DFT results

Task: estimate the r²SCAN result for the monoclinic SnPbS2 (010) surface in C2/m (10.3 Å thick film).
Answer: work function 4.1 eV
Experimentally, Sn0.5Pb0.5S (alloy, orthorhombic layered (SnS type), Pnma) has a work function of 4.2 eV (film, (100) face, UPS).